Computed values

- B-Ta₂O₅: HSE06 computed least direct gap 4.94 eV; vs measured: Ta2O5 (Amm2): band gap = 4.0 eV (powder, diffuse reflectance)
- RbNaCu₂O₄ (Pmmn, no. 59): r2SCAN+rVV10 bulk modulus 45 GPa